DFT results

Q: What does r2SCAN+rVV10 give for Cs2Ag3Br7 (space group Pm)?
A: The ρ is 4.90 g/cm^3, the signed distance to the hull of all other phases (positive above) is 113 meV atom⁻¹ and the atomization energy per atom is 2.66 eV per atom.

Task: estimate the r2SCAN result for Zn2SiO4 (space group I-42d).
Answer: m_e* 0.36 mₑ

Q: What does r2SCAN give for NbZr2CN2 (space group #139)?
A: The ρ is 7.37 g/cm^3, the signed distance to the hull of all other phases (positive above) is 14 meV atom⁻¹, the atomization energy per atom is 7.33 eV per atom and the D(E_F) is 0.29 per eV per atom.

Q: What does r2SCAN+rVV10 give for PbMgBa (space group #129)?
A: The ρ is 6.09 g/cm^3, the signed distance to the hull of all other phases (positive above) is -84 meV atom⁻¹, the atomization energy per atom is 3.03 eV per atom and the D(E_F) is 0.08 per eV per atom.

Task: estimate the r2SCAN result for Ba(N3)2 (space group R-3m) (remark: without LO-TO splitting).
Answer: ω_max(Γ) 2193 1/cm

Q: What does r2SCAN+D4 give for YLiCl4 (space group #88)?
A: The enthalpy of formation is -2.5 eV per atom.

In experiments on CdKF3 (Pnma), the volume is 16.13 Å³/atom (diffraction).
Q: What does vdW-DF3-opt2 give for CdKF3 (space group #167)?
A: The atomic volume is 16 Å3/atom.

Task: estimate the r2SCAN result for Pd4Th3 (space group #148).
Answer: electron group velocity at the Fermi surface 2.87 10⁵ m/s

Q: What does r2SCAN+rVV10 give for CdLuKPo3 (space group #63)?
A: The electron DOS mass is 0.17 mₑ, the lightest principal electron mass is 0.15 mₑ, the heaviest principal electron mass is 0.22 mₑ, the energy of the next band above the CBM at the same k-point, relative to the CBM is 0.40 eV, the DOS effective mass m_d* for holes is 0.54 mₑ and the smallest principal effective mass of holes is 0.14 mₑ.

Task: estimate the r2SCAN+rVV10 result for SnMg3O (space group #221).
Answer: magnetic moment per atom 0.0 Bohr magnetons per atom

Task: estimate the r2SCAN result for ScAs2P3 (space group #11) (gap: G0W0, wavelength: 1064, thickness: 500).
Answer: calculated Kane parameter E_p for the transition across the lowest direct bandgap 0.22 eV

Q: What does r2SCAN give for PbIrNaH6 (space group #129)?
A: The r2SCAN electronic dielectric constant is 5.04.